Li2CuO2 (Immm) by PBE → lattice constant a 2.904 angstrom, lattice constant b 3.721 angstrom, unit-cell parameter c 9.325 angstrom; vs lab value: a = 2.86 Å (295 K, powder XRD, on the paper's own axes)